Calculated properties

orthorhombic SO$_2$ (P2$_1$2$_1$2$_1$, #19) by HSE06+D3 (remark: doubtful: two programs disagree under rVV10) => unit-cell edge length a 4.309 Å, lattice parameter c 8.829 Å
orthorhombic AlNbO$_4$ (Cmmm, #65), -1.5% uniaxial strain along [100] by hybrid DFT (HSE06) => unit-cell edge length a 6.261 Å, b-axis length 6.488 Å, lattice parameter c 2.985 Å, mass density 5.036 g/cm^3, average nearest-neighbour interatomic distance 1.928 Å, shortest bond length from Nb to its first coordination sphere 1.934 Å
rhombohedral Bi$_4$SeTe$_5$ (R$\bar{3}$m, #166) by r²SCAN+rVV10 => unit-cell edge length a 4.347 Å, lattice parameter c 62.22 Å, mass density 7.597 g/cm^3, average nearest-neighbour interatomic distance 3.077 Å, shortest bond length from Se to its first coordination sphere 3.103 Å, first-shell Se bond distance (max.) 3.103 Å
monoclinic Mg$_2$ZrIn (C2/m, #12) by DFT (r2SCAN) => unit-cell edge length a 6.154 Å, b-axis length 6.153 Å, lattice parameter c 4.524 Å, mass density 4.937 g/cm^3, average nearest-neighbour interatomic distance 3.076 Å, average bond length from Zr to its 12 closest atoms 3.118 Å
orthorhombic CsRbAu$_2$O$_4$ (Amm2, #38), at 2 GPa by hybrid DFT (HSE06) => unit-cell edge length a 5.989 Å, b-axis length 4.589 Å, lattice parameter c 12.58 Å, mass density 6.495 g/cm^3, average nearest-neighbour interatomic distance 2.207 Å, shortest bond length from Cs to its first coordination sphere 2.869 Å
Sn2GeSi (I212121) by DFT (r2SCAN) => unit-cell edge length a 6.057 Å, b-axis length 6.063 Å, lattice parameter c 12.09 Å, mass density 5.059 g/cm^3, average nearest-neighbour interatomic distance 2.542 Å, average bond length from Sn to its 4 closest atoms 2.714 Å
YGaCO (R-3m) by DFT (r2SCAN) => unit-cell edge length a 3.475 Å, lattice parameter c 31.32 Å, mass density 5.677 g/cm^3, average nearest-neighbour interatomic distance 2.092 Å, shortest bond length from O to its first coordination sphere 1.922 Å, first-shell O bond distance (max.) 1.922 Å
orthorhombic HfZrCN (Pmma, #51) by DFT (r2SCAN) => unit-cell edge length a 5.458 Å, b-axis length 3.230 Å, lattice parameter c 5.573 Å, mass density 9.995 g/cm^3, average nearest-neighbour interatomic distance 2.304 Å
tetragonal HfZrVNi (P4mm, #99) by DFT (r2SCAN) => unit-cell edge length a 3.294 Å, lattice parameter c 6.366 Å, mass density 9.121 g/cm^3, average nearest-neighbour interatomic distance 2.802 Å, average bond length from V to its 14 closest atoms 3.022 Å
MgAg2SnSe4 (P-42m), -3% uniaxial strain along [001] by DFT (r2SCAN) => unit-cell edge length a 6.008 Å, lattice parameter c 6.038 Å, mass density 5.140 g/cm^3, average nearest-neighbour interatomic distance 2.585 Å, shortest bond length from Ag to its first coordination sphere 2.634 Å, first-shell Ag bond distance (max.) 2.634 Å
monoclinic CoCu$_2$Ni (C2/m, #12) by DFT (PBEsol) => unit-cell edge length a 4.275 Å, b-axis length 2.467 Å, lattice parameter c 8.327 Å, mass density 9.392 g/cm^3, average nearest-neighbour interatomic distance 2.467 Å, average bond length from Ni to its 12 closest atoms 2.477 Å
tetragonal MgTaCo$_2$ (P4/mmm, #123), +0.8% biaxial strain in the (001) plane by DFT (r2SCAN) => unit-cell edge length a 3.064 Å, lattice parameter c 6.169 Å, mass density 9.265 g/cm^3, average nearest-neighbour interatomic distance 2.617 Å, shortest bond length from Mg to its first coordination sphere 2.753 Å, first-shell Mg bond distance (max.) 3.085 Å
monoclinic LuWO$_4$ (P2/c, #13), +0.8% biaxial strain in the (010) plane by DFT (r2SCAN) => unit-cell edge length a 5.090 Å, b-axis length 5.447 Å, lattice parameter c 5.183 Å, mass density 9.866 g/cm^3, average nearest-neighbour interatomic distance 1.959 Å, shortest bond length from Lu to its first coordination sphere 2.235 Å
Al2Cu (C2/m) by DFT (r2SCAN) => unit-cell edge length a 8.650 Å, b-axis length 2.808 Å, lattice parameter c 7.641 Å, mass density 4.564 g/cm^3, average nearest-neighbour interatomic distance 2.624 Å, angle between the a and c axes of the conventional cell 112.9 °; vs experiment: Al2Cu (θ, tetragonal, I4/mcm): density = 4.34 g/cm³
tetragonal GaBP$_2$ (P$\bar{4}$m2, #115) by DFT (r2SCAN) => unit-cell edge length a 3.488 Å, lattice parameter c 5.144 Å, mass density 3.781 g/cm^3, average nearest-neighbour interatomic distance 2.113 Å, shortest bond length from P to its first coordination sphere 2.053 Å, first-shell P bond distance (max.) 2.292 Å
FeB-type HfSi, at 5 GPa by DFT (r2SCAN) => unit-cell edge length a 6.792 Å, b-axis length 3.735 Å, lattice parameter c 5.180 Å, mass density 10.44 g/cm^3, average nearest-neighbour interatomic distance 2.552 Å, shortest bond length from Si to its first coordination sphere 2.428 Å; vs experiment: HfSi (FeB type, Pnma) at ambient pressure: density = 10.27 g/cm³; HfSi (Pnma): a = 6.889, b = 3.772, c = 5.223 Å (diffraction, on the paper's own axes)
tetragonal CuIn$_2$AsTe$_2$ (I$\bar{4}$m2, #119) by DFT (r2SCAN) => unit-cell edge length a 4.383 Å, lattice parameter c 18.57 Å, mass density 5.803 g/cm^3, average nearest-neighbour interatomic distance 2.620 Å
gamma-Nb4N3 (I4/mmm) by DFT (r2SCAN) => unit-cell edge length a 4.396 Å, lattice parameter c 8.615 Å, mass density 8.252 g/cm^3, average nearest-neighbour interatomic distance 2.173 Å; vs experiment: a = 4.382, c = 8.632 Å (tetragonal ordered); NbN0.75 (alloy, tetragonal, I4/mmm): density = 8.32 g/cm³ (300 K, 42.9 at.% N)
YFe2GeSi (I4mm), -0.75% biaxial strain in the (001) plane by DFT (PBEsol) => unit-cell edge length a 3.908 Å, lattice parameter c 9.747 Å, mass density 6.723 g/cm^3, average nearest-neighbour interatomic distance 2.409 Å, shortest bond length from Si to its first coordination sphere 2.233 Å, first-shell Si bond distance (max.) 2.233 Å
WSCl4 (P-1) by r²SCAN+D3(BJ) => unit-cell edge length a 6.067 Å, b-axis length 6.922 Å, lattice parameter c 8.200 Å, mass density 3.816 g/cm^3, average nearest-neighbour interatomic distance 2.227 Å, shortest bond length from S to its first coordination sphere 2.082 Å; vs experiment: a = 6.092 Å (single crystal, single-crystal X-ray diffraction, on the paper's own axes), density = 3.76 g/cm³ (single crystal, X-ray density, X-ray diffraction)
NiAs-type MgSe (P6$_3$/mmc, #194), +2% biaxial strain in the (0001) plane by DFT (r2SCAN) => unit-cell edge length a 3.918 Å, lattice parameter c 6.359 Å, mass density 4.058 g/cm^3, average nearest-neighbour interatomic distance 2.765 Å, shortest bond length from Mg to its first coordination sphere 2.765 Å, first-shell Mg bond distance (max.) 2.765 Å; vs experiment: unstrained MgSe (halite type, Fm-3m): density = 4.27 g/cm³
tetradymite-type Bi$_2$Se$_2$Te by r²SCAN+D3(BJ) => unit-cell edge length a 4.234 Å, lattice parameter c 29.79 Å, mass density 7.578 g/cm^3, average nearest-neighbour interatomic distance 2.942 Å, shortest bond length from Se to its first coordination sphere 2.870 Å, first-shell Se bond distance (max.) 2.870 Å; vs experiment: a = 4.218, c = 29.24 Å (tetradymite type), density = 7.94 g/cm³ (tetradymite structure, from X-ray cell)
rhombohedral KGdTe$_2$ (R$\bar{3}$m, #166), +1.6% uniaxial strain along [0001] by DFT (PBEsol) => unit-cell edge length a 4.444 Å, lattice parameter c 24.66 Å, mass density 5.334 g/cm^3, average nearest-neighbour interatomic distance 3.195 Å, shortest bond length from Te to its first coordination sphere 3.094 Å, first-shell Te bond distance (max.) 3.500 Å; vs experiment: unstrained KGdTe2 (R-3m): a = 4.497, c = 24.433 Å (diffraction)
tetragonal In$_2$SnS (I$\bar{4}$2d, #122), -0.75% biaxial strain in the (001) plane by DFT (r2SCAN) => unit-cell edge length a 6.188 Å, lattice parameter c 12.89 Å, mass density 5.118 g/cm^3, average nearest-neighbour interatomic distance 2.689 Å, shortest bond length from S to its first coordination sphere 2.660 Å, first-shell S bond distance (max.) 2.660 Å